When Sn<sub>5</sub>Ge<sub>3</sub>Si<sub>4</sub> in P3m1, no. 156 is calculated with GFN1-xTB (tight binding), the cell volume per atom is 27.1 Å³ per atom.
When ordered Ga<sub>0.25</sub>Al<sub>0.75</sub>As in Amm2, no. 38 is calculated with PET-MAD-S 1.6 (machine-learned potential), the cell volume per atom is 22.9 Å³ per atom.
We ran PET-OMAD-S (machine-learned potential) on HfVRe in Imma and found that its cell volume per atom is 16.3 Å³ per atom.
When β-Ga<sub>2</sub>O<sub>3</sub> in C2/m, no. 12 is calculated with PET-OMat-S (machine-learned potential), the cell volume per atom is 11.0 Å³ per atom. When it is measured, the volume is 10.44 Å³/atom (273 K, diffraction).
When gallium aluminum oxide (GaAlO<sub>3</sub>) in R3c, no. 161 (+3% uniaxial strain parallel to [0001]) is calculated with DFT-PBEsol, the cell volume per atom is 9.3 Å³ per atom.
We ran SevenNet-0+D3(BJ) (machine-learned potential) on ordered HfS<sub>1.2</sub>Se<sub>0.8</sub> in Cm, no. 8 ((001) biaxial strain, ε = -1%) and found that its cell volume per atom is 22.1 Å³ per atom.
When zirconium chloride (ZrCl<sub>4</sub>) in P2/c, no. 13 ((001) biaxial strain, ε = -1.2%) is calculated with PET-OMat-S+D3(BJ) (machine-learned potential), the cell volume per atom is 27.2 Å³ per atom. In the lab, unstrained ZrCl4 (P2/c) shows a volume of 27.82 Å³/atom (diffraction).
We ran DFT-PBE on gallium yttrium nitride (GaY<sub>2</sub>N<sub>3</sub>) in P3m1, no. 156 and found that its cell volume per atom is 16.2 Å³ per atom.
When ordered W<sub>0.5</sub>Mo<sub>0.5</sub>SSe in P-6m2, no. 187 is calculated with PET-OMAD-S+D3(BJ) (machine-learned potential), the cell volume per atom is 17.6 Å³ per atom.
We ran PET-OMat-S (machine-learned potential) on CsCl-type ErZn (+2% uniaxial strain parallel to [110]) and found that its cell volume per atom is 22.3 Å³ per atom.
When W is calculated with DFT (LDA), the cell volume per atom is 15.4 Å³ per atom. In experiments on it, the volume is 15.85 Å³/atom (diffraction).
We ran DFT-PBE on ZnHgSe2 in P-4m2 and found that its cell volume per atom is 27.0 Å³ per atom.
We ran DFT-PBEsol on vacancy-ordered double perovskite Cs<sub>2</sub>SnCl<sub>6</sub> and found that its cell volume per atom is 30.9 Å³ per atom. As measured, it has a volume of 30.77 Å³/atom (diffraction).
When Cs<sub>6</sub>OBr<sub>4</sub> in R-3c, no. 167 ((10-10) biaxial strain, ε = -2.25%) is calculated with PET-OMAD-S (machine-learned potential), the cell volume per atom is 40.2 Å³ per atom.
When ordered Ge<sub>0.25</sub>Sn<sub>0.75</sub>C in Pmm2, no. 25 is calculated with DFT (LDA), the cell volume per atom is 14.9 Å³ per atom.
We ran DFT-r2SCAN on barium scandium tantalum oxide (Ba<sub>2</sub>ScTaO<sub>6</sub>) in Pmm2, no. 25 (-3% uniaxial strain parallel to [100]) and found that its cell volume per atom is 13.9 Å³ per atom.
We ran r²SCAN+rVV10 on strontium titanium tin oxide (Sr<sub>2</sub>TiSnO<sub>6</sub>) in I4/m, no. 87 and found that its cell volume per atom is 12.5 Å³ per atom.
We ran revPBE on HfSi<sub>3</sub>O<sub>8</sub> in P2/m, no. 10 and found that its cell volume per atom is 9.3 Å³ per atom.
We ran DFT-PBEsol on zinc-blende AlN and found that its cell volume per atom is 10.5 Å³ per atom. Experimentally, AlN (P63mc) has a volume of 10.43 Å³/atom (diffraction).
When Zr<sub>2</sub>CN in R-3m, no. 166 is calculated with DFT-PBE, the cell volume per atom is 12.6 Å³ per atom.
When barium lead zirconium oxide (BaPbZr<sub>2</sub>O<sub>6</sub>) in Amm2, no. 38 ((100) biaxial strain, ε = -3%) is calculated with PET-OMAD-S+D3(BJ) (machine-learned potential), the cell volume per atom is 13.6 Å³ per atom.
When Ca<sub>3</sub>NAs in Pnma, no. 62 ((010) biaxial strain, ε = +1.5%) is calculated with PET-MAD-S 1.6 (machine-learned potential), the cell volume per atom is 21.8 Å³ per atom. Experimentally, unstrained Ca3NAs (Pnma) has a volume of 21.45 Å³/atom (diffraction).
When Ga7AlSb8 in Pmm2 is calculated with DFT-PBEsol, the cell volume per atom is 28.6 Å³ per atom.
We ran PET-OMAD-S (machine-learned potential) on CaCu5-type SrCu<sub>5</sub> in P6/mmm, no. 191 ((0001) biaxial strain, ε = -1%) and found that its cell volume per atom is 15.1 Å³ per atom. As measured, unstrained SrCu5 (P6/mmm) has a volume of 16.21 Å³/atom (diffraction).
When KSbP2 in Fd-3m is calculated with DFT-PBEsol, the cell volume per atom is 47.8 Å³ per atom.
We ran MACE-MPA-0 (machine-learned potential) on ordered Rb<sub>3</sub>Ga<sub>0.5</sub>Al<sub>0.5</sub>O<sub>3</sub> in Cm, no. 8 ((001) biaxial strain, ε = -3.6%) and found that its cell volume per atom is 20.1 Å³ per atom.
When Y<sub>2</sub>NP in R-3m, no. 166 (+1.6% uniaxial strain parallel to [1-100]) is calculated with DFT-PBEsol, the cell volume per atom is 18.0 Å³ per atom.
When Y5Fe4Si6 in Immm is calculated with DFT-PBE, the cell volume per atom is 18.0 Å³ per atom.
We ran MACE-MPA-0 (machine-learned potential) on CsCl-type MgRh in Pm-3m, no. 221 and found that its cell volume per atom is 15.4 Å³ per atom. In the lab, MgRh (Pm-3m) shows a volume of 14.88 Å³/atom (diffraction).
We ran PBE+D3(BJ) on ordered Hf<sub>0.75</sub>Zr<sub>0.25</sub>Se<sub>2</sub> in C2/m, no. 12 ((100) biaxial strain, ε = -2.4%) and found that its cell volume per atom is 23.3 Å³ per atom.
When H-phase Ti<sub>2</sub>AlN ((10-10) biaxial strain, ε = +1%) is calculated with DFT-PBEsol, the cell volume per atom is 13.1 Å³ per atom.
When the La-Pd compound LaPd<sub>5</sub> in P6/mmm, no. 191 is calculated with DFT-PBEsol, the cell volume per atom is 18.0 Å³ per atom. In the lab, it shows a volume of 17.97 Å³/atom (diffraction).